Computed values

| Formula | Symmetry | System | Theory | Result | lab value |
|---|---|---|---|---|---|
| CoPd₃ | P4/mmm | -1% biaxial strain in the (001) plane | r²SCAN | near-Fermi-level density of states (DOS, window half-width ≈ 0.2 eV) 0.928 states/eV per atom; degree of spin polarisation around E_F -59.05 %; max. atomic spin moment m_s 2.227 Bohr magnetons; strain energy 1.949 meV per atom; direction-averaged in-plane stress σ_ip (positive for tension) -2.194 GPa | unstrained CoPd3 (phase not stated): ordered moment 2 μB (for Co, neutron diffraction) |
| AgAl₂B₆ | P6/mmm | - | optB86b-vdW | near-Fermi-level density of states (DOS, window half-width ≈ 0.2 eV) 0.186 states/eV per atom | - |
| ordered Hf₁.₅Ti₀.₅Pd | P4mm | - | r²SCAN | near-Fermi-level density of states (DOS, window half-width ≈ 0.2 eV) 0.637 states/eV per atom; Drude plasma energy ħω_p averaged over directions 4.332 eV; Drude plasma frequency for light polarized in the basal plane 4.620 eV; unscreened plasma frequency along c 3.691 eV; directionally averaged resistivity–mean free path product 12.82 10⁻¹⁶ Ω m²; in-plane ρλ product 11.57 10⁻¹⁶ Ω m² | - |
| Zn₃SeC₃ | P6̄m2 | - | GGA-PBEsol | near-Fermi-level density of states (DOS, window half-width ≈ 0.2 eV) 0.317 states/eV per atom | - |
| MoP2 | Fd-3m | - | mBEEF | near-Fermi-level density of states (DOS, window half-width ≈ 0.2 eV) 0.632 states/eV per atom | - |
| HfTaN | Pmn2₁ | on the lattice of HfZrN | r2SCAN+SOC | near-Fermi-level density of states (DOS, window half-width ≈ 0.2 eV) 0.456 states/eV per atom | - |
| VCu₂ | Cmcm | - | PBEsol+SOC | near-Fermi-level density of states (DOS, window half-width ≈ 0.2 eV) 0.850 states/eV per atom | - |
| ScNbFe₄ | F4̄3m | - | r2SCAN+rVV10 | near-Fermi-level density of states (DOS, window half-width ≈ 0.2 eV) 0.649 states/eV per atom; degree of spin polarisation around E_F 11.97 %; max. atomic spin moment m_s 2.443 Bohr magnetons | - |
| BaCaAg2Sn2 | Imm2 | -2.25% biaxial strain in the (100) plane, other dimensions held | r2SCAN+SOC | near-Fermi-level density of states (DOS, window half-width ≈ 0.2 eV) 0.273 states/eV per atom; strain energy 9.255 meV per atom; direction-averaged in-plane stress σ_ip (positive for tension) -2.518 GPa | - |
| Ba₂MgIn₃ | Cm | at 1.5 GPa | r²SCAN | near-Fermi-level density of states (DOS, window half-width ≈ 0.2 eV) 0.486 states/eV per atom | - |
| Co2FeSi | Fm-3m | - | DFT-LDA | near-Fermi-level density of states (DOS, window half-width ≈ 0.2 eV) 1.466 states/eV per atom; mean Fermi velocity ⟨v_F⟩ 1.862 10⁵ m/s; degree of spin polarisation around E_F -71.29 %; max. atomic spin moment m_s 2.461 Bohr magnetons | ordered moment 2.6 μB (L2_1 full Heusler, for Fe, 300 K, XMCD at L2) |
| AuAg₃ | I4/mmm | - | GGA-PBEsol | near-Fermi-level density of states (DOS, window half-width ≈ 0.2 eV) 0.263 states/eV per atom; mean Fermi velocity ⟨v_F⟩ 12.79 10⁵ m/s | - |
| Ga2Al2N3P | P3m1 | +1.6% biaxial strain in the (0001) plane, other dimensions held | GGA-PBEsol | near-Fermi-level density of states (DOS, window half-width ≈ 0.2 eV) 0.048 states/eV per atom; strain energy 6.987 meV per atom; direction-averaged in-plane stress σ_ip (positive for tension) 5.298 GPa | - |
| PtNiGeSi | Pmm2 | at 5 GPa | SOGGA | near-Fermi-level density of states (DOS, window half-width ≈ 0.2 eV) 0.244 states/eV per atom; mean Fermi velocity ⟨v_F⟩ 6.314 10⁵ m/s | - |
| SnSTe | P63mc | +1% uniaxial strain along [1-100] | HSE06+D3(BJ) | near-Fermi-level density of states (DOS, window half-width ≈ 0.2 eV) 0.094 states/eV per atom; strain energy 0.491 meV per atom; uniaxial stress σ (positive in tension) 0.659 GPa | - |
| CsWBr6 | R-3m | +1.5% biaxial strain in the (0001) plane | AM05 | near-Fermi-level density of states (DOS, window half-width ≈ 0.2 eV) 1.347 states/eV per atom | - |
| Rh₅Ni | P4/mmm | -1% uniaxial strain along [001] | GGA-PBEsol | near-Fermi-level density of states (DOS, window half-width ≈ 0.2 eV) 1.431 states/eV per atom; strain energy 0.967 meV per atom; uniaxial stress σ (positive in tension) -2.626 GPa | - |
| β-molybdenum digermanide | - | +0.8% uniaxial strain along [001] | WC | near-Fermi-level density of states (DOS, window half-width ≈ 0.2 eV) 0.255 states/eV per atom; mean Fermi velocity ⟨v_F⟩ 3.872 10⁵ m/s | - |
| Nb₄VRu | P4/mmm | - | HSE12s | near-Fermi-level density of states (DOS, window half-width ≈ 0.2 eV) 0.744 states/eV per atom | - |
| Al3InSe4 | Pm-3m | +1.6% uniaxial strain along [110], other dimensions held | GGA-PBEsol | near-Fermi-level density of states (DOS, window half-width ≈ 0.2 eV) 0.501 states/eV per atom; strain energy 1.525 meV per atom; uniaxial stress σ (positive in tension) 1.377 GPa | - |
| VWS₂Te₂ | P3m1 | - | rVV10 | near-Fermi-level density of states (DOS, window half-width ≈ 0.2 eV) 0.339 states/eV per atom; degree of spin polarisation around E_F -70.69 %; VRH shear modulus G 22.73 GPa; Hill Young's modulus E_H 58.48 GPa; second-order elastic constant C11 144.7 GPa; second-order elastic constant C12 36.70 GPa | - |
| WB (tungsten monoboride) | I4₁/amd | on the lattice of VB | r²SCAN | near-Fermi-level density of states (DOS, window half-width ≈ 0.2 eV) 0.231 states/eV per atom | - |
| Pt₂CuB | P3̄m1 | - | vdW-DF-cx | near-Fermi-level density of states (DOS, window half-width ≈ 0.2 eV) 0.210 states/eV per atom; mean Fermi velocity ⟨v_F⟩ 7.225 10⁵ m/s | - |
| VIr₅ | P4/mmm | - | WC | near-Fermi-level density of states (DOS, window half-width ≈ 0.2 eV) 0.886 states/eV per atom | - |